Task: estimate the LDA result for Fe4PtNi in P6/mmm (+1% biaxial strain in the (0001) plane).
Answer: density of electronic states g(E) within roughly 0.2 eV on either side of the Fermi level 1.296 states/eV per atom, spin polarization near the Fermi level 34.85 % and maximum site-projected spin moment 1.886 μB

Task: estimate the SevenNet-0 (machine-learned potential) result for Ta8Nb2CrMo in I4/mmm.
Answer: volume 17.6 Å3/atom

Q: What does r2SCAN+SOC give for monoclinic Na2Co2TeO6?
A: The maximum site-projected spin moment is 2.647 μB and the maximum on-site orbital magnetic moment (absolute value) is 0.084 μB.
Experiment gives Na2Co2TeO6 (C2/m) an ordered moment of 1.83 μB (for Co, 1.6 K, neutron powder diffraction).

Q: What does WC give for Au2 Hf1 in I4/mmm (under an applied pressure of 9 GPa) (remark: without LO-TO splitting)?
A: The highest optical phonon frequency at Γ is 162 cm-1.

Q: What does vdW-DF-C09 give for Mg1 S1 Se1 Zn1 in R3m?
A: The conduction-band effective mass is 0.16 m_0.

Task: estimate the r2SCAN result for yttrium tantalate (YTaO4) in Cmc21.
Answer: volume 13.2 Å3/atom
Experiment gives YTaO4 (P2/c) a volume of 12.25 Å³/atom (diffraction).

Q: What does Stillinger-Weber (force field) give for Cd5 Hg3 S7 Se1 in P3m1 (remark: without LO-TO splitting)?
A: The highest optical phonon frequency at Γ is 378 cm-1.

Q: What does PBEsol give for Fe1 Rh2 S4 in P-1?
A: The lattice parameter a is 3.429 angstrom, the lattice parameter b is 5.973 angstrom, the c-axis length is 5.998 angstrom, the mass per unit volume is 6.320 g/cm^3, the average distance from each atom to its closest neighbor is 2.287 angstrom and the minimum distance from S to its nearest neighbors is 2.277 angstrom.

Q: What does PET-OMat-S+D3(BJ) (machine-learned potential) give for C3H5N3O8 in Cmc21 (-0.5% (001) biaxial strain)?
A: The volume is 10.4 Å3/atom.
In experiments on unstrained C3H5N3O8 (Cmc21), the volume is 10.48 Å³/atom (293 K, diffraction).

Task: estimate the PBEsol result for C2 Si1 Sn1 Ti4 in P-6m2 (+1% axial strain along [11-20] at fixed cross-section).
Answer: theoretical bandgap 0.00 eV

Q: What does PBEsol give for Al2 B1 In3 P6 in P3m1?
A: The ΔHf is -0.15 eV/atom.

Q: What does SG4 give for Ca1 Cu2 O3 in Pmmn ([100] axis strained uniaxially by -1.5%)?
A: The density of electronic states g(E) within roughly 0.4 eV on either side of the Fermi level is 0.288 states/eV per atom, the energy relative to the unstrained structure is 1.414 meV per atom and the uniaxial stress (tension positive) is -2.151 GPa.